First-principles data

Calculations on a 2D sheet of silver tetrachloroaluminate (AgAlCl4) [C2/m, #12] (2 monolayers) with PBE+D3(BJ) yield a theoretical min. direct gap of 3.217 eV.
Calculations on a neutral Sb-on-As antisite in In3PAsSb [Cm, #8] (simulation box of 36 atoms) with DFT (PBEsol) yield a mean radial displacement of the defect's first coordination shell (positive outward) of 0.131 Å and a maximum host-atom displacement Δr_max of 0.142 Å.
With DFT (PBE), we obtain for the (010) surface of PtNiGe2 [Pmc21] (18.2 Å film) a mean nearest-neighbour distance of 2.420 Å, a vertical distance between the film's topmost and bottommost nuclei of 16.73 Å and a minimum nearest-neighbour distance of 2.394 Å.
With HSEsol, we obtain for Cd substituting for Ag in ReAg2Cl6 [R-3] (12.5% Cd) (remark: doubtful: the k-mesh, or the interpolation on it, may be too coarse) a theoretical largest energy gap near the Fermi level of 1.574 eV and a theoretical highest occupied to lowest unoccupied eigenvalue gap of 0.391 eV.
Calculations on rucklidgeite (Bi2PbTe4) with rev-vdW-DF2 yield a volume of 35 A^3/atom.
With DFT (PBEsol), we obtain for a vanadium-for-Hf substitution in hafnium germanate (HfGeO4) [Pmn2_1, #31] (1 of 4 replaced) a net μ_spin per cell of 1 μB and a largest local magnetic moment (spin contribution) of 0.899 μB.
With BLYP, we obtain for a (100) slab of BiMgK [P4/nmm, #129] (9.7 Å thick film) a theoretical min. direct gap of 0.536 eV. Experimentally, bulk BiMgK (P4/nmm) has a band gap of 0.02 eV (single crystal, 5.2 K, scanning tunnelling spectroscopy).
With rev-vdW-DF2, we obtain for a (100) slab of ordered Hf0.5Zr0.5O2 [Cmmm, #65] (6.9 Å thick film) (remark: doubtful: the cell isn't fully relaxed) an E_surf of 1.1 J m-2.
With DFT (r2SCAN), we obtain for the (11-20) surface of BeCdHgSe3 [P3m1] (6.1 Å film) a theoretical min. direct gap of 1.802 eV.
Calculations on a P-for-Se substitution in TiWSe2Te2 [P-6m2, #187] (25% P doping) with rev-vdW-DF2 yield a cell parameter a of 3.447 Å, a unit-cell parameter c of 13.39 Å, an average bond length at the dopant site (3 nearest neighbors) of 2.434 Å and a relative change in mean atomic volume of -1.914 %.
Calculations on the (001) surface of TiGe2O6 [C2] (11.6 Å film) with DFT (PBEsol) yield an ionization energy of 8.3 eV.
Calculations on a neutral O vacancy (next to 1 Ti) in Pb2HfTiO6 [P4mm] (40-atom cell, from the pure elements) with r2SCAN+rVV10 (remark: doubtful: it includes the strain energy of another functional's geometry) yield a ΔE_f of 5.6 eV.